First-principles data

The (100) surface of CdBiS2Br (C2/m) (13.3 Å film) was studied in HSE06@PBE, where its calculated band gap equals 1.76 eV.
Within HSE06@PBE, the (100) surface of TaNbO5 (Pmn21) (9.6 Å film) is found to have an ionization potential of 7.36 eV.
A neutral Ni vacancy in CoNiSi4 (P4/mmm) (24-atom cell) was studied in LDA, where its electronic DOS in a window of about ±0.4 eV centered on the Fermi energy equals 0.245 states/eV per atom.
TaNbSSe$_{3}$ (P3m1, No. 156) was studied in r2SCAN+rVV10 (remark: doubtful), where its electronic DOS in a window of about ±0.4 eV centered on the Fermi energy equals 0.642 states/eV per atom.
Within PBE, the H$_{\mathrm{i}}^{×}$ defect in IrNiSi$_{2}$ (Pmn2$_{1}$, No. 31) (32 atoms/cell) is found to have a largest displacement magnitude among host-lattice atoms of 0.161 angstrom.
The Sb$_{\mathrm{Ge}}$ defect in chalcopyrite magnesium germanium diphosphide (1/8 substitution) was studied in r²SCAN, where its a equals 5.778 angstrom, its unit-cell edge length c equals 10.77 angstrom, its average of the 4 shortest interatomic distances from the doping site equals 2.588 angstrom and its change in average atomic volume equals 2.250 %.
carborundum (SiC) (P-6m2, No. 187) was studied in PET-OMat-S (machine-learned potential), where its atomic volume equals 11.1 Å³/atom. Measurements on SiC (R3m) find a volume of 10.33 Å³/atom (diffraction).
Within PBE, the (111) surface of Ir2P (Fm-3m) (9.7 Å film) is found to have an electronic DOS in a window of about ±0.2 eV centered on the Fermi energy of 0.335 states/eV per atom.
Within PBEsol, Cs₂NbO₁₂SbW₂ (C2/m, monoclinic) (remark: doubtful: the cell and its end members may not have kept one structure) is found to have an alloy formation enthalpy from the Imma parent compounds CsSbWO$_{6}$ and CsNbWO$_{6}$ of -3.121 meV per atom.
The Cs$_{\mathrm{K}}$ defect in KB$_{3}$H$_{3}$ (Fm-3m, No. 225) (1/8 substitution) was studied in PBE0@PBE, where its calculated largest spacing between adjacent energy levels near the Fermi level equals 6.506 eV and its calculated HOMO-LUMO gap equals 6.506 eV.
The V$_{\mathrm{Si}}^{×}$ defect in ordered Sn$_{0.5}$Si$_{0.125}$Ge$_{0.375}$ (P3m1, No. 156) (32 atoms/cell) was studied in PBEsol, where its electronic DOS in a window of about ±0.4 eV centered on the Fermi energy equals 0.262 states/eV per atom.
Within PBEsol+SOC, the (0001) hexagonal close-packed zirconium surface (thickness t = 12.8 Å) is found to have an electronic DOS in a window of about ±0.2 eV centered on the Fermi energy of 1.257 states/eV per atom.
Within PBE, the (101) collapsed tetragonal calcium iron arsenide surface (thickness t = 7.3 Å) (remark: doubtful) is found to have an electron work function of 4.56 eV. As measured, CaFe2As2 (122-type iron arsenide, I4/mmm) has a work function of 2.7 eV ((001) face, photoemission spectroscopy).
The (10-10) surface of Ge3Sn (P-3m1) (14.4 Å film, hydrogen-capped) was studied in HSE06, where its calculated minimum vertical band gap equals 0.794 eV.
ordered Mg$_{0.2}$Zn$_{0.8}$O (Cm, No. 8) was studied in r²SCAN, where its E$_{form}$ equals -1.91 eV atom⁻¹.
SrZrBi$_{2}$ (R-3m, No. 166) was studied in optB88-vdW, where its electronic DOS in a window of about ±0.2 eV centered on the Fermi energy equals 0.261 states/eV per atom and its mean Fermi velocity ⟨v$_{F}$⟩ equals 5.558 10⁵ m/s.
the (010) GaAl$_{2}$PAs$_{2}$ surface (Imm2, No. 44) (thickness t = 6.0 Å) was studied in PBE+SOC, where its electron affinity equals 4.87 eV.
Within RPBE, the (110) surface of zinc-blende AlAs (F-43m) (10.0 Å film) (remark: doubtful: it includes the strain energy of another functional's geometry) is found to have a surface energy per unit area of 0.61 J/m2.
the (11-20) MnPdTe$_{2}$ surface (P-3m1, No. 164) (thickness t = 6.2 Å) was studied in PW91, where its electronic DOS in a window of about ±0.2 eV centered on the Fermi energy equals 0.519 states/eV per atom, its spin polarisation of the electronic states near the Fermi level equals 26.26 % and its maximum atom-resolved spin moment equals 3.852 μB.
Within PET-OMat-S (machine-learned potential), Co$_{2}$InSb (P2$_{1}$, No. 4) is found to have a bulk modulus B of 112 GPa.
SnGeS$_{2}$Se$_{2}$ (P2/m, No. 10) was studied in PBEsol+D3(BJ) (remark: doubtful: the gap is so narrow that the bands may be crossed or inverted), where its calculated minimum vertical band gap equals 0.286 eV.
The (11-20) surface of InBP2 (R3m) (3.6 Å film) was studied in PBEsol, where its mean NN distance equals 2.036 angstrom, its height difference between the highest and lowest nuclei in the film equals 2.687 angstrom and its separation of the closest pair of atoms equals 1.864 angstrom.
Within LDA, a two-dimensional crystal of PbSnNF (Pmm2, No. 25) (layer count 1) (remark: doubtful) is found to have an electron affinity of 4.91 eV.
magnesium metasilicate (MgSiO$_{3}$) (C2/m, No. 12) was studied in MACE-MPA-0 (machine-learned potential), where its θ$_{D}$ from elastic constants equals 757.0 K. Experimentally, MgSiO3 (enstatite, Pbca) has a Debye temperature of 731 K (from elastic constants, from room-temperature mean sound velocity).
KCu$_{3}$S$_{2}$ (C2/m, No. 12) was studied in BLYP (remark: doubtful: it includes the strain energy of another functional's geometry), where its E$_{form}$ equals -0.46 eV atom⁻¹.
Within HSE06@PBE, α-stannous sulfide (Pnma, No. 62) (remark: doubtful: the k-points may have missed a band edge, or a crossing of bands) is found to have a calculated minimum vertical band gap of 1.532 eV. In the lab, it shows a smallest direct gap of 1.3 eV (orthorhombic, bulk).
Within PBE, the (100) ordered Ga$_{0.5}$Al$_{0.5}$As surface (Pmn2$_{1}$, No. 31) (thickness t = 10.1 Å) is found to have a calculated minimum vertical band gap of 0.846 eV.
Within revPBE, the (001) AlSc$_{2}$N$_{3}$ surface (Immm, No. 71) (thickness t = 4.6 Å) is found to have a calculated band gap of 0.00 eV.
the (100) anatase-type zirconium(IV) oxide surface (thickness t = 4.0 Å) was studied in AM05, where its ionization potential equals 6.94 eV.
Within PBEsol, a neutral vacancy on the H sublattice (V_H) (next to 1 Ce, 10 H and 3 Y) in Y₂CeH₉ (P-3m1) (periodic cell with 36 atoms) is found to have a maximum atom-resolved spin moment of 0.821 μB.
Within r²SCAN, the Sb$_{\mathrm{Ge}}$ defect (site 5 of 15) in ordered Sn$_{0.0625}$Ge$_{0.9375}$ (P3m1, No. 156) (1/45 substitution) is found to have an a of 4.066 angstrom, a unit-cell edge length c of 26.72 angstrom, an average of the 4 shortest interatomic distances from the doping site of 2.659 angstrom and a change in average atomic volume of 1.431 %.
Ni$_{2}$CuZn$_{3}$ (P4/mmm, No. 123) was studied in PW91, where its electronic DOS in a window of about ±0.2 eV centered on the Fermi energy equals 0.352 states/eV per atom.